Calculated properties

Within LDA, NiS2 (R-3m) is found to have a DOS near EF (about ±0.2 eV) of 0.535 states/eV per atom and a mean magnitude of the group velocity on the Fermi surface of 3.709 10⁵ m/s.
Within LDA (VWN), InBi (Fm-3m) is found to have a DOS near EF (about ±0.2 eV) of 0.664 states/eV per atom and a mean magnitude of the group velocity on the Fermi surface of 10.76 10⁵ m/s.
PtPd2Al (Fmmm) was studied in r2SCAN-L, where its DOS near EF (about ±0.2 eV) equals 0.568 states/eV per atom.
Within BEEF-vdW, Ni3Sn4 (C2/m) (under +4.5% shear between [001] and [010]) is found to have a DOS near EF (about ±0.2 eV) of 0.409 states/eV per atom.
Within optB88-vdW, Cr2Ru (Fd-3m) (at 3 GPa) is found to have a DOS near EF (about ±0.2 eV) of 0.752 states/eV per atom.
Within LDA, CaAuBi (P63mc) (+1.5% (0001) biaxial strain) is found to have a DOS near EF (about ±0.2 eV) of 0.192 states/eV per atom.
Within rev-vdW-DF2, Ge2Ga2Te5 (P-3m1) is found to have a DOS near EF (about ±0.2 eV) of 0.382 states/eV per atom.
Ti5Te4 (I4/m) (-0.8% (100) biaxial strain) was studied in r2SCAN, where its DOS near EF (about ±0.2 eV) equals 0.728 states/eV per atom, its ΔE vs. the undeformed cell equals 0.919 meV atom⁻¹ and its ⟨σ∥⟩ (tension positive) equals -0.692 GPa.
Pt2Ga (P63/mmc) was studied in PBEsol, where its DOS near EF (about ±0.2 eV) equals 0.324 states/eV per atom.
Within PBEsol+SOC, MoRh5 (Cmmm) is found to have a DOS near EF (about ±0.2 eV) of 0.830 states/eV per atom.
YScNb3C4 (Cm) (+2.4% (001) biaxial strain) was studied in PBEsol, where its DOS near EF (about ±0.2 eV) equals 0.383 states/eV per atom, its ΔE vs. the undeformed cell equals 20.49 meV atom⁻¹ and its ⟨σ∥⟩ (tension positive) equals 9.868 GPa.
Within mBEEF, LaPtPd2Ga2 (Cmmm) (-1.2% (010) biaxial strain) is found to have a DOS near EF (about ±0.2 eV) of 0.445 states/eV per atom.
La4TiPS2 (P2/m) was studied in r2SCAN+D3(BJ), where its DOS near EF (about ±0.2 eV) equals 0.646 states/eV per atom, its spin polarization near the Fermi level equals 7.86 % and its largest atomic spin magnetic moment equals 2.151 μB.
Within OFR2, A15 Fe is found to have a DOS near EF (about ±0.2 eV) of 0.902 states/eV per atom, a spin polarization near the Fermi level of -30.91 % and a largest atomic spin magnetic moment of 2.567 μB. Experimentally, Fe (γ (fcc)) has an ordered moment of 0.7 μB (for Fe, precipitates in fcc copper, 1.5-4.6 K, neutron diffraction).
Within PBEsol, GaSb (Cmcm) is found to have a DOS near EF (about ±0.2 eV) of 0.351 states/eV per atom, a mean magnitude of the group velocity on the Fermi surface of 10.87 10⁵ m/s and a relative energy vs. the wurtzite polymorph of 108.8 meV atom⁻¹.
Within LDA, Sc2AuIn (P4/mmm) is found to have a DOS near EF (about ±0.2 eV) of 0.809 states/eV per atom and a mean magnitude of the group velocity on the Fermi surface of 3.294 10⁵ m/s.
Within optB88-vdW, Co2Pt5Ni3 (C2/m) is found to have a DOS near EF (about ±0.2 eV) of 1.283 states/eV per atom, a spin polarization near the Fermi level of -56.01 % and a largest atomic spin magnetic moment of 1.831 μB.
HfPdCoGa (F-43m) was studied in rMS-RPBEl, where its DOS near EF (about ±0.2 eV) equals 0.340 states/eV per atom, its mean magnitude of the group velocity on the Fermi surface equals 4.474 10⁵ m/s, its spin polarization near the Fermi level equals 27.80 % and its largest atomic spin magnetic moment equals 1.564 μB.
cubic Mn3Ga (Fm-3m) (+2% (111) biaxial strain) was studied in r2SCAN-L, where its DOS near EF (about ±0.2 eV) equals 0.632 states/eV per atom, its mean magnitude of the group velocity on the Fermi surface equals 2.223 10⁵ m/s and its largest atomic spin magnetic moment equals 3.170 μB. In experiments on unstrained Mn3Ga (I4/mmm), the ordered moment is 3 μB (powder, for Mn, neutron diffraction).
ScPt5Sb (P4/mmm) (+1.2% uniaxial strain along [100]) was studied in HSE06, where its DOS near EF (about ±0.2 eV) equals 0.090 states/eV per atom, its ΔE vs. the undeformed cell equals 1.188 meV atom⁻¹ and its longitudinal stress in uniaxial tension (+) or compression (−) equals 1.991 GPa.
ZnPd3 (P63/mmc) (on the lattice of MnPd3) was studied in r2SCAN+rVV10, where its DOS near EF (about ±0.2 eV) equals 0.973 states/eV per atom.
Hf5Te4 (I4/m) was studied in LDA, where its DOS near EF (about ±0.2 eV) equals 0.561 states/eV per atom.
Within SCAN, Sc2Ti3N4 (P-3m1) (+1% (0001) biaxial strain) is found to have a DOS near EF (about ±0.2 eV) of 0.415 states/eV per atom.
Ti2PtAl3 (Cmmm) was studied in PBEsol, where its DOS near EF (about ±0.2 eV) equals 0.690 states/eV per atom.